First-principles data

We ran r²SCAN on AlAu (space group P-6m2, no. 187) and found that its density of states within about 0.2 eV of the Fermi level is 0.281 states/eV per atom and its mean Fermi velocity is 11.70 10⁵ m/s.

When BeHMgSb (space group P3m1, no. 156) is calculated with MN15-L, the density of states within about 0.2 eV of the Fermi level is 0.104 states/eV per atom.

We ran optB88-vdW on CuPtW (space group P-6m2, no. 187) and found that its volume is 14.4 Å³/atom.

We ran M11-L on AgNCO (space group Cmcm) (+1% biaxial strain in the (100) plane) and found that its calculated band gap is 2.59 eV. Measurements on unstrained AgNCO (Cmcm) find an optical gap of 4.0 eV (optical).

We ran GGA-PBEsol on Mg<sub>5</sub>O<sub>6</sub>Zn (space group P4/mmm, no. 123) (at 3 GPa) and found that its lowest optical phonon at the zone centre (negative if imaginary) is 121.0 cm⁻¹, its mean lattice thermal conductivity at 300 K is 24.21 W/(m K), its lattice thermal conductivity across the c axis at 300 K is 28.23 W/(m K), its lattice thermal conductivity along the c axis at 300 K is 16.18 W/(m K) and its mean lattice thermal conductivity at 300 K with a single isotope of each element is 25.63 W/(m K).

We ran GGA-PBEsol on As<sub>4</sub>O<sub>4</sub>Se<sub>3</sub> (space group Amm2, no. 38) and found that its volume is 15.8 Å³/atom.

When CuLi<sub>3</sub> (space group Fm-3m, no. 225) is calculated with HSE06, the calculated band gap is 0.00 eV.

We ran GGA-PBEsol on Mg2Zn3Te5 (space group I-4m2) (+1.5% uniaxial strain along [110], other dimensions held) and found that its static permittivity is 10.2.

We ran PET-OMAD-S+D3(BJ) (machine-learned potential) on BaSr2CaSe4 (space group P2/m) (-3% uniaxial strain along [100], other dimensions held) (remark: without LO-TO splitting) and found that its top optical phonon is 200 cm-1.

We ran r²SCAN on ordered CdAs<sub>1.25</sub>P<sub>0.75</sub> (space group P2, no. 3) and found that its volume is 24.3 Å³/atom.

We ran GGA-PBEsol on SeTe<sub>5</sub>Zn<sub>6</sub> (space group Cm, no. 8) and found that its energy of formation is -0.43 eV/atom.

When Al<sub>2</sub>AsB<sub>2</sub>N<sub>2</sub>Sb (space group Cm, no. 8) (on the lattice of Ga2B2N2SbAs) is calculated with optB88-vdW, the density of states within about 0.2 eV of the Fermi level is 0.046 states/eV per atom.

We ran GGA-PBEsol on Fr2AgAsCl6 (space group Fm-3m) and found that its static permittivity is 14.0.

When Cu<sub>2</sub>O<sub>3</sub>S<sub>3</sub>Si<sub>2</sub> (space group Pmm2, no. 25) is calculated with rVV10, the density of states within about 0.4 eV of the Fermi level is 0.350 states/eV per atom, the spin polarisation near the Fermi level is -5.53 %, the highest zone-centre vibration of the computed cell is 870.7 cm⁻¹ and the largest spin moment on one atom is 0.063 μB.

When Li<sub>2</sub>O<sub>3</sub>Sn (space group Cmmm, no. 65) is calculated with optB86b-vdW, the energy of formation is -2.06 eV/atom.

When BaSrCa4La2Ni2 (space group I4/mmm) is calculated with optB86b-vdW, the density of states within about 0.4 eV of the Fermi level is 0.949 states/eV per atom and the energy of mixing from SrCa2LaNi and BaCa2LaNi in the P4/mmm structure is -0.675 meV/atom.

When Au<sub>4</sub>Si (space group I-42m, no. 121) (-4.5% uniaxial strain along [110]) is calculated with SG4 (remark: doubtful), the energy relative to the unstrained cell is 7.110 meV/atom.

When InGa3AlAs2Sb3 (space group Cm) is calculated with r²SCAN (remark: without LO-TO splitting), the top optical phonon is 327 cm-1.

When Hf<sub>2</sub>Hg<sub>3</sub>In<sub>6</sub>La (space group C2/m, no. 12) is calculated with GGA-PBEsol, the bulk modulus is 79 GPa.

We ran GGA-PBEsol on NaAgTe (space group F-43m) (remark: without LO-TO splitting) and found that its top optical phonon is 189 cm-1.

We ran MACE-MPA-0 (machine-learned potential) on scheelite O<sub>4</sub>SrW (space group I4<sub>1</sub>/a, no. 88) (+1.5% uniaxial strain along [110]) and found that its volume is 15.5 Å³/atom.

We ran r2SCAN+D3(BJ) on Cl (space group P2<sub>1</sub>/c, no. 14) (at 4.5 GPa) and found that its longest distance from Cl to its first shell of neighbours is 2.019 Å and its change in volume is -20.87 %.

When PdTe<sub>5</sub> (space group P2/m, no. 10) is calculated with HISS+SOC, the calculated band gap is 0.00 eV.

When AlGePt (space group F-43m, no. 216) (on the lattice of PtAlSn) is calculated with r²SCAN, the mean distance to the nearest neighbour is 2.670 Å and the mean distance from the Ge site to its 4 nearest neighbours is 2.670 Å.